Computed values

Task: estimate the LAK result for iridium triarsenide in Im-3.
Answer: volume 20 Å³/atom
Experimentally, IrAs3 (Im-3) has a volume of 18.97 Å³/atom (diffraction).

Q: What does HSE06, corrected for spin-orbit coupling give for Pb3(B3O7)(NO3) in Pnma?
A: The calculated least direct gap is 4.32 eV.

Task: estimate the revPBE result for thallium bismuth telluride in R-3m.
Answer: lattice constant a 4.626 Å and lattice constant c 24.450 Å
In the lab, it shows a = 4.509, c = 23.13 Å (F5_1).

Q: What does r²SCAN+rVV10 give for rock salt lead selenide in Fm-3m?
A: The TO phonon at Γ is 44.1 cm⁻¹.
Experimentally, PbSe (Fm-3m) has a zone-centre TO phonon of 5.5 meV (rock-salt).

Task: estimate the OFR2 result for MgCu2-type CaAl2.
Answer: elastic constant C33 122 GPa, elastic constant C44 43.6 GPa and elastic constant C66 43.6 GPa

Task: estimate the DFT (LDA) result for FeSi2 in Cmce.
Answer: volume 12 Å³/atom
Experimentally, it has a volume of 12.54 Å³/atom (diffraction).

Task: estimate the AM05 result for Gd(NO3)(OH)2 in P21.
Answer: volume 10 Å³/atom
Experiment gives it a volume of 10.11 Å³/atom (296 K, diffraction).

Q: What does r²SCANh give for Pr2Te4O11 in C2/c?
A: The lattice constant a is 12.724 Å, the lattice constant b is 5.274 Å, the lattice constant c is 16.444 Å and the cell angle β is 105.33 degrees.

Q: What does vdW-DF-cx give for GdRu2 intermetallic in P63/mmc?
A: The volume is 17 Å³/atom.

Task: estimate the r²SCAN0 result for La2ZrS5 (lanthanum zirconium sulfide) in Pnma.
Answer: calculated least direct gap 2.77 eV

Q: What does DFT-PBEsol give for double perovskite Ba2EuSbO6?
A: The calculated band gap is 0.0 eV.

Task: estimate the r²SCAN+D3 result for beta-sodium ferrite.
Answer: volume 13 Å³/atom
Experiment gives NaFeO2 (Pna21) a volume of 13.60 Å³/atom (diffraction).

Q: What does G0W0 from r²SCAN give for rock salt calcium telluride (lattice parameters and atomic positions from r2SCAN+rVV10)?
A: The calculated least direct gap is 4.37 eV.

Q: What does r²SCAN+rVV10 give for Y2Fe14B (yttrium iron boride) in P42/mnm?
A: The formation energy is -0.1 eV/atom.

Task: estimate the RPBE result for fluorite-type AuGa2.
Answer: lattice constant a 6.281 Å
In experiments on it, a = 6.055 Å (4.2 K).

Q: What does B3LYP give for alpha-cobalt(II) iodide in P-3m1 (remark: it relaxed far from the starting structure)?
A: The lattice constant a is 4.154 Å and the lattice constant c is 9.961 Å.
As measured, it has a = 3.96, c = 6.65 Å (CdI2 type).